DFT results

According to PBE+D3(BJ), a sheet of WSSe [R3m] (3 layers) (remark: doubtful) has an EA of 3.27 eV.

At the GGA-PBEsol level, the ordered Sn0.5Si0.5O2(010) surface [Cmmm] (thickness t = 9.7 Å) shows a surface energy of 1.35 J m⁻².

According to PBE+D3(BJ), a sheet of rhombohedral Bi2Se3 [R-3m] (3 layers) has a calculated bandgap energy of 0.39 eV. Experimentally, Bi2Se3 (tetradymite-type, 6 quintuple layers, R-3m) has an optical gap of 0.5 eV (few layers, film, 6 layers, optical absorption).

At the SevenNet-0 (machine-learned potential) level, the NiRuSi2Zr(100) surface [I-4m2] (thickness t = 3.8 Å) shows a surface energy of 1.71 J m⁻².

According to WC, ordered Ta0.5Nb0.5Sb [Imm2] has a calculated electronic gap between occupied and empty levels of 0.000 eV.

According to GGA-PBEsol, Co2PtNi2 [R3m] has a calculated bandgap energy of 0.00 eV.

At the SevenNet-l3i5 (machine-learned potential) level, AlInO3 [R3c] shows a formation energy per atom of -2.23 eV atom⁻¹.

According to GGA-PBEsol, Ga substituting for Al (next to 8 Al, 2 Ti and 2 W) in Al6TiW [C2/m] (site fraction 1/18) has a N(E) within ~0.4 eV of EF of 0.297 states/eV per atom.

According to PBE0@PBE, a (010) slab of sinoite (N2OSi2) (thickness t = 8.3 Å) has an ionization energy of 7.88 eV.

According to r²SCAN, O substituting for N (site 1 of 6) in ordered Hf0.5Zr0.5N [Pm] (site fraction 1/12) has a ΔE_sub of -1.07 eV.

At the HSE level, the AuIrSn2Zr2(11-20) surface [R3m] (thickness t = 4.5 Å) (remark: doubtful: the step to a band edge, which was taken from another method's bands, may not hold here) shows an EA of 3.70 eV.

At the r²SCAN level, a neutral Rh vacancy defect in L12 Rh3Ti (supercell of 32 atoms) shows a N(E) within ~0.4 eV of EF of 0.870 states/eV per atom.

According to HSE06@PBE, ordered Sn0.5Si0.5C [R3m] has a calculated bandgap energy of 1.75 eV.

At the SevenNet-0 (machine-learned potential) level, ordered LiTa0.5Nb0.5O3 [R-3] shows a C44 of 93.69 GPa, a Poisson's ratio νH in the Hill approximation of 0.235, a polycrystalline P-wave velocity of 6.361 km/s, a polycrystalline transverse sound velocity of 3.744 km/s and an elastic-constant Debye temperature TD of 555.4 K.

According to Stillinger-Weber (force field), ordered Cd0.2Zn0.8S0.8Se0.2 [R3m] has a volume of 21.2 Å³ per atom.

According to GGA-PBEsol, RuPd3 [Pm-3m] has a volume of 14.3 Å³ per atom.

At the GGA-PBEsol level, the (11-20) surface of In2GaAl2As5 [R3m] (6.2 Å film) shows an EA of 4.82 eV.

According to r2SCAN+D3(BJ), a freestanding sheet of chloromagnesite (Cl2Mg) (1L) has a mean nearest-neighbor separation of 2.494 Å, a vertical distance between the top and bottom atoms of 2.744 Å and an a of 3.607 Å.

At the PET-OMat-S+D3(BJ) (machine-learned potential) level, AlAs3GaIn [P1] shows a shear modulus (VRH average) of 32.67 GPa, a Young's modulus (Voigt–Reuss–Hill average) of 83.71 GPa, a highest Γ-point phonon frequency of the simulation cell of 352.9 cm⁻¹, a mixing enthalpy with respect to Cc In2GaAs3 and Cc Al2GaAs3 of 2.805 meV atom⁻¹, a Poisson's ratio νH in the Hill approximation of 0.281 and a hardness (Vickers, empirical estimate) of 4.932 GPa.

According to revPBE, CaF4Zn [P4/mmm] has a volume of 12.7 Å³ per atom. Experiment gives CaF4Zn (I41/a) a volume of 13.00 Å³/atom (diffraction).

At the PBE+D3(BJ) level, Si substituting for Al (site 3 of 3) in Al7Te10 [R32] (1 in 14) (remark: doubtful: it includes the strain energy of another functional's geometry) shows a ΔE_sub of 1.63 eV.

At the PET-MAD-S 1.6 (machine-learned potential) level, a neutral N vacancy defect (next to 3 Nb and 3 W) in CN2Nb2W [P3m1] (relative to the pure elements, supercell of 24 atoms) shows a defect formation energy of 2.83 eV.

According to GGA-PBE, the (11-20) surface of LiCrSSe [R3m] (7.2 Å film) has an EA of 4.56 eV.

At the GGA-PBEsol level, the NTi(11-20) surface [P-6m2] (thickness t = 7.2 Å) shows a workfunction of 3.91 eV. Experiment gives NTi (Fm-3m) a work function of 3.74 eV.

At the r²SCAN level, B1 NSc shows a calculated bandgap energy of 0.37 eV. As measured, it has a band gap of 0.9 eV.

At the GGA-PBE level, the CuOsZr2(110) surface [P4/mmm] (thickness t = 4.6 Å) shows a N(E) within ~0.2 eV of EF of 0.923 states/eV per atom.

At the GGA-PBEsol level, Hg substituting for Cd in rock-salt CdO (site fraction 1/16) shows a N(E) within ~0.4 eV of EF of 0.215 states/eV per atom.

At the SevenNet-0 (machine-learned potential) level, a neutral Sb-on-In antisite in zinc-blende InSb [F-43m] (32-atom cell, In-rich) shows a defect formation energy of 0.84 eV.

At the GGA-PBEsol level, the L10 FeNi(110) surface [P4/mmm] (thickness t = 3.5 Å) shows a mean nearest-neighbor separation of 2.393 Å, a slab thickness between the outermost nuclei of 1.694 Å and a shortest nearest-neighbor distance of 2.373 Å.

At the revPBE level, the ordered Cd0.5Zn0.5(11-20) surface [P-6m2] (thickness t = 10.2 Å) shows a workfunction of 3.51 eV.

At the mBJ level, Bi2CdO6 [Pmn21] shows an electron band mass of 0.51 m₀.

According to PBE+D3(BJ), ordered In0.5Ga0.5Se [P63mc] has an electron band mass of 0.08 m₀.